We ran HSE06 on the (001) surface of AgSbS₂ in P2/c (5.4 Å thick) and found that its calculated smallest direct gap is 1.702 eV. In the lab, bulk AgSbS2 (miargyrite, monoclinic, Cc) shows a band gap of 1.72 eV (powder, diffuse reflectance spectroscopy).
When a two-dimensional crystal of SiP in R-3m (1 layer thick) is calculated with HSE06+D3, the calculated smallest direct gap is 3.186 eV. In experiments on bulk SiP (Cmc21), the band gap is 1.71 eV.